{"compound": "Ba3CaMgSi2N6", "space_group": "P-1, #2", "method": "an estimate of Ce³⁺'s light (r²SCAN+U ΔSCF and a learned potential's force constants, scaled to measurement)", "estimated Ce³⁺ 5d→4f emission energy [eV]": 1.00}
{"compound": "K2Cu2ThS4", "space_group": "C2/m, #12", "system": "neutral S vacancy, S-rich conditions", "method": "r²SCAN", "formation energy E_f [eV]": 3.82}
{"compound": "(101) PdHfTi2S6 surface", "space_group": "Cm, #8", "method": "r²SCAN", "specific surface energy [J/m^2]": 0.40}
{"compound": "CsPd4Zn2As2", "space_group": "P4/mmm, #123", "method": "r²SCAN+rVV10", "formation energy [eV atom⁻¹]": -0.51}
{"compound": "Li2IrO3 (lithium iridate)", "space_group": "C2/c, #15", "method": "r²SCAN", "calculated band gap Eg [eV]": 0.62, "measured": "Li2IrO3 (C2/m): band gap 0.34 eV (optical conductivity onset)"}
{"compound": "(012) CoNi3Si4 surface", "space_group": "P2_1/m, #11", "method": "the study of adsorption in HSE06 (starting from r²SCAN's structures)", "H adsorption energy (HSE06) [eV]": -0.70, "S adsorption energy (HSE06) [eV]": -1.21, "hydrogen adsorption energy minus sulfur adsorption energy with the HSE06 hybrid functional [eV]": 0.51}
{"compound": "NaAl3", "space_group": "P6_3/mmc, #194", "method": "r²SCAN", "modulus of elasticity in shear [GPa]": 24, "Young's modulus of elasticity [GPa]": 63}
{"compound": "Al38VN39", "space_group": "Cm", "method": "r²SCAN", "mean atomic volume [Å3/atom]": 10.4}
{"compound": "MgTi2N3", "space_group": "P63/mcm", "method": "r²SCAN", "net magnetic moment μ [μB per atom]": 0.00}
{"compound": "HeLi4Mg2Zr4As2P6", "space_group": "P1, #1", "system": "spin polarisation off", "method": "r²SCAN", "density [g/cm³]": 3.06, "E_coh [eV atom⁻¹]": 3.94}
{"compound": "RhNb2O6", "space_group": "P42/mnm", "system": "(100) surface", "method": "r²SCAN", "specific surface energy [J/m^2]": 1.06}
{"compound": "LaPt2Ga4", "space_group": "I4/mmm, #139", "method": "r²SCAN+rVV10", "density [g/cm³]": 9.40, "decomposition energy (negative if stable) [meV/atom]": 197, "E_coh [eV atom⁻¹]": 4.78, "N(EF) [per eV per atom]": 0.39}